DFT results

compound	space group	case	method	remark	result	experimental value
CaTiO3	R3c	gap: HSE06	the Bethe-Salpeter equation (on r2SCAN's bands, from HSE06's gap)	-	first optically allowed excitonic transition energy (using the HSE06 bandgap) 4.03 eV	-
zirconium vanadate (ZrV2O7)	No. 166	-	hybrid DFT (HSE06)	without LO-TO splitting	maximum zone-center phonon frequency (no LO-TO splitting) 1054 cm⁻¹	ZrV2O7 (Pa-3): highest zone-centre phonon = 1023 cm⁻¹ (powder, 295 K, Raman)
Mn8Al3B6	Cmmm	no spin	DFT (r2SCAN)	-	volume per atom 9.1 Å³ per atom	-
NaSrFeF6	No. 143	-	r2SCAN+U	-	theoretical minimum vertical gap between the valence and conduction bands 3.95 eV	-